Simulation summary

We ran PBEsol on YAgSe2 (P-3m1) and found that its formation energy from the elements is -1.20 eV per atom.
We ran r2SCAN on Ni4W (I4/m, tetragonal) and found that its frequency of the lowest Γ-point optical mode (negative values denote imaginary frequencies) is 179.4 1/cm.
When NaYOsH6 (F-43m) is calculated with HSE06, the bulk modulus K is 74 GPa.
We ran r2SCAN on Cs3Rb3Zn2HgTe3 (Imm2) and found that its calculated energy band gap is 2.09 eV.
When InAcSe2 (P2_1/m, monoclinic) (on the lattice of AcInTe2) is calculated with PBEsol, the total (electronic + ionic) dielectric constant is 38.1.
We ran M08-SO on FrAsN2 (Fd-3m) and found that its calculated energy band gap is 3.98 eV.
In experiments on unstrained MgMoN2 (P63/mmc), a = 2.911, c = 10.55 Å (298 K, diffraction). We ran PBEsol on MgMoN2 (P63/mmc) (+1% biaxial strain in the (0001) plane) and found that its a is 2.926 Å, its lattice constant c is 10.47 Å, its density is 6.344 g/cm³, its average nearest-neighbour interatomic distance is 2.127 Å, its shortest N–neighbor distance in the first coordination shell is 2.116 Å and its largest N–ligand distance in the first coordination shell is 2.158 Å.
We ran HISS on NbLuN2 (P6_3/mmc, hexagonal) (remark: without LO-TO splitting) and found that its highest optical phonon frequency at Γ is 718 1/cm.
We ran WC on W2InCsO8 (P-3m1, trigonal) (-2% biaxial strain in the (10-10) plane) and found that its cell volume per atom is 19.9 Å³/atom.
We ran N12-SX on AlBP2 (R3m) and found that its calculated smallest direct gap is 2.554 eV.
When Zr3ZnN4 (I4/mmm, tetragonal) (on the lattice of MgZr3N4) is calculated with PBEsol, the basal-plane ρ_e-ph at 300 K is 20.81 micro-ohm cm, the phonon contribution to the c-axis resistivity at 300 K is 52.22 micro-ohm cm, the electron-phonon interaction constant lambda is 0.671 and the electron mean free path at 300 K is 5.049 nm.
When B4N3P (Pm, monoclinic) is calculated with PBEsol, the formation energy from the elements is -0.68 eV per atom.
When IrCoBaO6 (P312, trigonal) is calculated with PET-OMat-S (machine-learned potential), the Hill shear modulus is 36.40 GPa, the Young's modulus (Voigt–Reuss–Hill average) is 96.52 GPa, the frequency of the highest optical mode at Γ in the computed cell is 688.6 1/cm, the energy of mixing ΔE_mix (reference states: BaIr2O6 and BaCo2O6, both in space group P-31m) is -76.42 meV/atom, the Poisson's ratio (Voigt–Reuss–Hill average) is 0.326 and the longitudinal sound speed in the polycrystalline material is 4.794 km/s.
When AgAuCuZn (Pmmm) is calculated with PBEsol (remark: without LO-TO splitting), the highest optical phonon frequency at Γ is 193 1/cm.
We ran r²SCAN+rVV10+SOC on Pb7C3 (Imm2, orthorhombic) and found that its calculated energy band gap is 0.00 eV.
When Cu2BaSiS4 (I-42m, tetragonal) is calculated with r2SCAN, the formation energy from the elements is -1.06 eV per atom.
Experiment gives unstrained PdP2O6 (Pmna) a volume of 13.41 Å³/atom (diffraction). When PdP2O6 (Pmna) (+3% uniaxial strain along [100]) is calculated with HSE06, the cell volume per atom is 14.2 Å³/atom.
As measured, ZnO (P63mc) has a highest zone-centre phonon of 551.7 cm⁻¹ (single crystal, 10 K, inelastic neutron scattering). When ZnO (zinc monoxide) (R3m, rhombohedral) is calculated with r2SCAN (remark: without LO-TO splitting), the highest optical phonon frequency at Γ is 558 1/cm.
When RbSiH2 (C2, monoclinic) (+2% biaxial strain in the (100) plane, other dimensions held) is calculated with r2SCAN, the average nearest-neighbour interatomic distance is 1.886 Å, the shortest Si–neighbor distance in the first coordination shell is 1.538 Å and the largest Si–ligand distance in the first coordination shell is 1.543 Å.
We ran TASK on NbWSe2Te2 (P-6m2) and found that its DOS within ~0.2 eV of E_F is 0.621 states/eV per atom.
We ran r2SCAN on Zn4RuMn (P4/mmm, tetragonal) (remark: doubtful: it relaxed to a cell whose proportions differ from the given one's by over 8%) and found that its DOS within ~0.2 eV of E_F is 0.521 states/eV per atom, its electron spin polarization in an energy window around E_F is -27.30 %, its Hill shear modulus is 44.32 GPa, its Young's modulus (Voigt–Reuss–Hill average) is 117.3 GPa, its single-crystal elastic constant C11 is 127.0 GPa and its single-crystal elastic constant C12 is 98.76 GPa.
When Cd2PbSSe2 (P-3m1, trigonal) is calculated with HSE06, the calculated smallest direct gap is 1.633 eV.
In the lab, SiC (P63mc) shows a volume of 10.34 Å³/atom (diffraction). We ran WC on wurtzite carborundum and found that its cell volume per atom is 10.5 Å³/atom.
We ran SevenNet-0 (machine-learned potential) on SnPbGe3Si3 (Pm) (-1.6% biaxial strain in the (001) plane) (remark: without LO-TO splitting) and found that its highest optical phonon frequency at Γ is 346 1/cm.
When Ta5TiC6 (P-3m1, trigonal) is calculated with r2SCAN, the resistivity ρ at 300 K is 21.5 micro-ohm cm.
When spinel nickel orthogermanate (at 8 GPa) is calculated with HSE12s, the frequency of the lowest Γ-point optical mode (negative values denote imaginary frequencies) is 177.8 1/cm.
We ran HSE06 on Zn2MgSr (R-3m, rhombohedral) (on the lattice of SrMgCu2) and found that its frequency of the lowest Γ-point optical mode (negative values denote imaginary frequencies) is 90.44 1/cm.
When NaLiZnGeSe4 (Pc) is calculated with PBEsol+D3(BJ), the cell volume per atom is 24.2 Å³/atom.
When WNb2Zr3N6 (P3m1, trigonal) is calculated with MACE-MPA-0 (machine-learned potential), the cell volume per atom is 11.4 Å³/atom.
When Ga3Sr3Ge2SbO14 (P321, trigonal) is calculated with PBEsol, the frequency of the lowest Γ-point optical mode (negative values denote imaginary frequencies) is 43.12 1/cm, the average ε_∞ is 3.543, the direction-averaged n(0) is 1.882 and the birefringence (n_e − n_o) is 0.029.
When VHf3C4 (Pm-3m, cubic) is calculated with PET-MAD-S 1.6 (machine-learned potential), the transverse acoustic velocity v_T in polycrystalline form is 3.934 km/s and the elastic Debye temperature θ_D is 570.0 K.
When Sc3YO8 (Cm, monoclinic) (+1.6% biaxial strain in the (010) plane, other dimensions held) is calculated with HSE06, the calculated smallest direct gap is 5.402 eV.